Benchmark for Pr2Co2SiC (Immm)

Volume: expt.: 18.31 Å³/atom (296 K, diffraction) | calculated: DFT (r2SCAN) 18.07 Å³/atom; DFT (PBE) 18.13 Å³/atom